Calculated properties

formula	symmetry	system	method	remark	result	experiment
monoclinic SiH3F	P21/c, no. 14	shear strain of +0.75% between the [001] and [010] directions	r2SCAN+D4	doubtful	hole mass (harmonic mean over directions) 2.442 m_e	-
monoclinic SnZnAg2OTe3	Cm, no. 8	-	PBEsol	-	mean distance from the O site to its 4 nearest neighbours 2.160 Å	-
cubic In4Ag3CdLa4Mg4	P-43m, no. 215	-	HSE06	without LO-TO splitting	highest zone-center phonon 189 cm⁻¹	-
high-temperature WLa2O6	-	(001)-plane biaxial strain: -0.75%	r²SCAN	-	static dielectric constant 21.3	-
UWB4	Cmmm	+3% biaxial strain in the (001) plane, other dimensions held	PET-OMat-S (machine-learned potential)	-	energy relative to the unstrained cell 31.49 meV/atom; mean in-plane stress, positive in tension 15.05 GPa	-
triclinic SrSbVO5	P-1, no. 2	(100)-plane biaxial strain: -2%	PBEsol	-	volume 14.9 Å³ per atom	-
B2 AlFe	-	+2% uniaxial deformation along [110]	PBEsol	-	density of states within about 0.2 eV of the Fermi level 1.112 states/eV per atom; mean Fermi velocity 3.095 10⁵ m/s; spin polarisation near the Fermi level -74.27 %; largest spin moment on one atom 0.737 μB; energy relative to the unstrained cell 3.995 meV/atom; uniaxial stress, positive in tension 5.456 GPa	unstrained AlFe (Pm-3m): ordered moment 0 μB (for Fe)
tetragonal CuNb2Hf	P4/mmm, no. 123	-	LDA	without LO-TO splitting	highest zone-center phonon 226 cm⁻¹	-
hexagonal NbScCN	P-6m2, no. 187	-	vdW-DF3-opt2	-	density of states within about 0.2 eV of the Fermi level 0.372 states/eV per atom	-
rhombohedral CuPt3Ge6	R-3m, no. 166	uniaxial [0001] strain of +3%, laterally clamped	mBEEF	-	density of states within about 0.2 eV of the Fermi level 0.351 states/eV per atom	-
trigonal MnHgSeTe	P3m1, no. 156	cell parameters taken from HgZnSeTe	HSE06	-	magnetic moment 1.25 μB per atom	-
HfPd2In	P4/mmm	+0.8% biaxial strain in the (001) plane	r²SCAN	without LO-TO splitting	highest zone-center phonon 165 cm⁻¹	-
trigonal Sn2Pb3MgS6	P3m1, no. 156	-	r²SCAN	-	formation energy -0.71 eV per atom	-
boron carbide (B13C2)	-	-	PBEsol	-	density of states within about 0.4 eV of the Fermi level 0.217 states/eV per atom	-
trigonal Al3ScS4F4	P3m1, no. 156	cell parameters taken from Al3GaS4F4	HSEsol	-	electron effective mass 0.82 electron masses	-
monoclinic CI3F3Si	C2/m, no. 12	pressure: 3 GPa	LDA	-	hole mass (harmonic mean over directions) 1.411 m_e	-